DFT results

In<sub>2</sub>SeS [R3m] was studied in PBE+D3(BJ), where its cell volume per atom equals 27 Å³ per atom.
The (10-10) surface plane of TaN (tantalum nitride) [P-62m] (slab thickness = 16.5 Å) was studied in DFT-PBE, where its electron work function equals 4.4 eV. Experiment gives TaN (phase not stated) a work function of 4.3 eV (film, approximate, gate metal).
Within DFT-PBE, a Pt substitutional on Na in sodium strontium indium phosphide (NaSrIn<sub>3</sub>P<sub>4</sub>) [P-43m] (sublattice concentration 1/4) is found to have a cell spin magnetic moment of 1 μB and a maximum spin magnetic moment on a single atom of 0.179 μB.
A nanosheet of InTe (indium monotelluride) [R3m] (2-layer slab) was studied in HSE06@PBE, where its theoretical energy gap equals 1.5 eV. When InTe (P63/mmc) is measured, the band gap is 1.8 eV (film, 2 layers, scanning tunnelling spectroscopy).
A sheet of HfZrTiSe6 [R3] (2 layers) was studied in rev-vdW-DF2, where its CBM depth below vacuum equals 5.5 eV.
Within HSE06@PBE, the (110) surface plane of zincblende gallium arsenide (slab thickness = 6.1 Å) is found to have a CBM depth below vacuum of 4.5 eV. As measured, it has an electron affinity of 4.07 eV (single crystal, (110) face, photoelectric threshold minus gap).
The (010) surface of Sn4GeS3Te2 [R3m] (8.3 Å film) was studied in DFT-HSE06, where its CBM depth below vacuum equals 3.6 eV.
As substituting for Se in Sn4S5Se2Te [Cm] (1 in 4) was studied in r2SCAN+rVV10 (remark: doubtful), where its cell spin magnetic moment equals 0.333 μB and its maximum spin magnetic moment on a single atom equals 0.097 μB.